Simulation summary

1. alpha-molybdenum disilicide [I4/mmm]: BLYP mean atomic volume 14.2 Å3/atom; vs experimental value: volume 13.42 Å³/atom (diffraction)
2. filled skutterudite Ru$_4$PrP$_{12}$: r2SCAN+D4 mean atomic volume 15.4 Å3/atom
3. cesium potassium manganese fluoride Cs$_2$KMnF$_6$ [Fm$\bar{3}$m]: r2SCANh mean atomic volume 18.4 Å3/atom
4. cesium manganese tribromide [P6$_3$/mmc]: rev-vdW-DF2 mean atomic volume 31.6 Å3/atom; vs experimental value: volume 32.76 Å³/atom (diffraction)
5. sodium tantalum oxide Na$_2$Ta$_4$O$_{11}$ [R$\bar{3}$c]: hybrid DFT (HSE06) mean atomic volume 11.9 Å3/atom; vs experimental value: volume 11.92 Å³/atom (293 K, diffraction)
6. monoclinic copper(II) oxide [C2/c]: vdW-DF-cx mean atomic volume 10.8 Å3/atom; vs experimental value: volume 9.85 Å³/atom (diffraction)
7. rutile ferrous fluoride [P4$_2$/mnm]: r2SCANh mean atomic volume 12.0 Å3/atom; vs experimental value: volume 12.16 Å³/atom (diffraction)
8. bismuth gallium oxide Bi$_2$Ga$_4$O$_9$ [Pbam]: revPBE+D3 mean atomic volume 13.2 Å3/atom; vs experimental value: volume 12.27 Å³/atom (293 K, diffraction)
9. erlichmanite (osmium disulfide): BEEF-vdW mean atomic volume 15.3 Å3/atom; vs experimental value: volume 14.79 Å³/atom (diffraction)
10. tetragonal cesium superoxide [I4/mmm]: PET-OMat (a learned potential that was trained on PBE), at its own relaxed structure and not DFT's mean atomic volume 24.8 Å3/atom; vs experimental value: volume 24.55 Å³/atom (diffraction)
11. boron nitride [F$\bar{4}$3m]: vdW-DF3-opt2 mean atomic volume 5.9 Å3/atom; vs experimental value: volume 5.91 Å³/atom (diffraction)
12. H-phase AlTi$_2$C: PBE0 mean atomic volume 13.7 Å3/atom